Computed values

TaZrN [P4/nmm, #129]
functional: DFT-PBE
DOS near E_F (about ±0.2 eV): 0.674 states/eV per atom

rock-salt YS [Fm-3m, #225]
functional: DFT-r2SCAN
DOS near E_F (about ±0.2 eV): 0.420 states/eV per atom
average v_F: 9.360 10⁵ m/s
Drude ħω_p (rms average over x, y and z): 7.093 eV
ρ_0λ averaged over transport directions: 9.777 10⁻¹⁶ Ω m²

InVP2Cl2 [Cm]
functional: DFT (LDA)
remark: doubtful
DOS near E_F (about ±0.2 eV): 0.505 states/eV per atom

WReSe4, two-dimensional crystal, both in-plane lattice constants changed by +2.4%
functional: DFT-PBEsol
DOS near E_F (about ±0.2 eV): 0.305 states/eV per atom
E(ε) − E(0): 16.54 meV per atom
mean normal membrane stress (tension positive): 3.326 N/m

Fe2CoCu [P2/m], +1.2% biaxial strain in the (001) plane
functional: DFT-PBEsol
DOS near E_F (about ±0.2 eV): 0.899 states/eV per atom
average v_F: 2.892 10⁵ m/s
spin polarization near the Fermi level: -56.46 %
largest local magnetic moment (spin contribution): 2.544 Bohr magnetons

Zn3CTe [Pmmm], at 4 GPa
functional: DFT-PBE
DOS near E_F (about ±0.2 eV): 0.205 states/eV per atom

ZrReS3Te [P3m1, #156], same cell size and shape as MoReS3Te
functional: LAK
DOS near E_F (about ±0.2 eV): 0.895 states/eV per atom

BaSrIrO4 [I4mm, #107], (001) biaxial strain, ε = -2%
functional: DFT-PBE
DOS near E_F (about ±0.2 eV): 0.499 states/eV per atom

HfPtS2Te2 [Pm, #6]
functional: rev-vdW-DF2
DOS near E_F (about ±0.2 eV): 0.188 states/eV per atom

YNi2B2C [I4/mmm, #139], (001) biaxial strain, ε = -1%
functional: DFT-PBEsol
DOS near E_F (about ±0.2 eV): 0.504 states/eV per atom

AgGaSe2 [P3m1, #156], same cell size and shape as AgInSe2
functional: DFT-PBE
DOS near E_F (about ±0.2 eV): 0.308 states/eV per atom

HfSnSe4 [P4/mmm, #123], under an applied pressure of 4 GPa
functional: PW91
DOS near E_F (about ±0.2 eV): 0.523 states/eV per atom

L10 PdPt [P4/mmm, #123]
functional: DFT-r2SCAN
DOS near E_F (about ±0.2 eV): 1.665 states/eV per atom
average v_F: 3.564 10⁵ m/s

Li [Fm-3m, #225], (111) biaxial strain, ε = +2%
functional: MS2
DOS near E_F (about ±0.2 eV): 0.476 states/eV per atom
average v_F: 8.271 10⁵ m/s
E(ε) − E(0): 1.745 meV per atom
average in-plane stress (tensile positive): 0.620 GPa

Cr3Nb3C4 [P-3m1], at 5 GPa
functional: DFT-PBEsol
DOS near E_F (about ±0.2 eV): 0.937 states/eV per atom

IrRhCo2 [Cm], -2% uniaxial strain along [010]
functional: optB88-vdW
DOS near E_F (about ±0.2 eV): 1.464 states/eV per atom
average v_F: 3.127 10⁵ m/s
spin polarization near the Fermi level: -0.28 %
largest local magnetic moment (spin contribution): 0.977 Bohr magnetons

ordered Hf0.5Ti0.5GeSi [F222, #22], (010) biaxial strain, ε = -1.6%
functional: DFT-PBEsol
DOS near E_F (about ±0.2 eV): 0.331 states/eV per atom
E(ε) − E(0): 10.18 meV per atom
average in-plane stress (tensile positive): -6.655 GPa

NbMo [Cmmm, #65], strained +1.5% in shear between [010] and [100]
functional: DFT (LDA)
DOS near E_F (about ±0.2 eV): 0.591 states/eV per atom
average v_F: 8.124 10⁵ m/s
E(ε) − E(0): 0.684 meV per atom
shear component of the stress tensor: 0.875 GPa

B2 MgSc [Pm-3m], +1% uniaxial strain along [110]
functional: r²SCAN+rVV10
DOS near E_F (about ±0.2 eV): 1.069 states/eV per atom
average v_F: 3.569 10⁵ m/s
E(ε) − E(0): 0.554 meV per atom
applied uniaxial stress (σ > 0 for tension): 0.800 GPa

CsKWF6 [F-43m, #216]
functional: DFT (LDA)
DOS near E_F (about ±0.2 eV): 1.618 states/eV per atom

ordered TiGa0.5Al0.5 [Cmmm, #65]
functional: DFT (LDA)
DOS near E_F (about ±0.2 eV): 0.870 states/eV per atom
average v_F: 3.150 10⁵ m/s

V3Mn3Sn2 [Pm]
functional: DFT-PBEsol
DOS near E_F (about ±0.2 eV): 0.800 states/eV per atom
spin polarization near the Fermi level: 6.73 %
largest local magnetic moment (spin contribution): 1.643 Bohr magnetons

Sb3AgSn [Cm]
functional: DFT (LDA)
DOS near E_F (about ±0.2 eV): 0.496 states/eV per atom

bcc Na, under an applied pressure of 6 GPa
functional: r²SCAN+D3(BJ)
DOS near E_F (about ±0.2 eV): 0.358 states/eV per atom
average v_F: 12.09 10⁵ m/s
Drude ħω_p (rms average over x, y and z): 7.248 eV
ρ_0λ averaged over transport directions: 10.99 10⁻¹⁶ Ω m²
lab value: Na (Im-3m) at ambient pressure: plasma energy = 5.7 eV (Drude fit to optical data)

EuTiO3 [Pm-3m, #221], under an applied pressure of 9 GPa
functional: DFT-PBEsol
remark: doubtful
DOS near E_F (about ±0.2 eV): 0.704 states/eV per atom
spin polarization near the Fermi level: 74.02 %

CoAl [R-3m, #166], (0001) biaxial strain, ε = +2%
functional: DFT-PBEsol
DOS near E_F (about ±0.2 eV): 0.850 states/eV per atom
average v_F: 3.583 10⁵ m/s
spin polarization near the Fermi level: -31.10 %
largest local magnetic moment (spin contribution): 0.656 Bohr magnetons
E(ε) − E(0): 8.248 meV per atom
average in-plane stress (tensile positive): 5.540 GPa

tetragonal WSi2 [I4/mmm], -2% biaxial strain in the (001) plane
functional: DFT-PBEsol
DOS near E_F (about ±0.2 eV): 0.094 states/eV per atom
E(ε) − E(0): 19.17 meV per atom
average in-plane stress (tensile positive): -11.69 GPa

ordered Sn1.5Ge0.5C [I-4m2, #119], +0.75% uniaxial deformation along [110]
functional: r²SCAN+D3(BJ)
remark: doubtful
DOS near E_F (about ±0.2 eV): 0.069 states/eV per atom

Mn2Cu3 [C2/m, #12], (001) biaxial strain, ε = +3%
functional: DFT-PBEsol
DOS near E_F (about ±0.2 eV): 0.713 states/eV per atom
spin polarization near the Fermi level: -30.24 %
largest local magnetic moment (spin contribution): 3.127 Bohr magnetons
E(ε) − E(0): 8.430 meV per atom
average in-plane stress (tensile positive): 3.543 GPa

NiAs-type TiS, -1.5% uniaxial deformation along [11-20]
functional: LAK
DOS near E_F (about ±0.2 eV): 0.572 states/eV per atom
E(ε) − E(0): 1.398 meV per atom
applied uniaxial stress (σ > 0 for tension): -2.180 GPa

hexagonal FeSe, (0001) biaxial strain, ε = -1.5%
functional: DFT-PBE
DOS near E_F (about ±0.2 eV): 1.137 states/eV per atom
average v_F: 2.841 10⁵ m/s
spin polarization near the Fermi level: -44.31 %
largest local magnetic moment (spin contribution): 2.200 Bohr magnetons
E(ε) − E(0): 3.837 meV per atom
average in-plane stress (tensile positive): -2.442 GPa

Y2Ni3PCl [R3m, #160], +2% strain along the [0001] axis, no transverse cell relaxation
functional: DFT-PBE
DOS near E_F (about ±0.2 eV): 0.514 states/eV per atom
E(ε) − E(0): 1.505 meV per atom
applied uniaxial stress (σ > 0 for tension): 1.638 GPa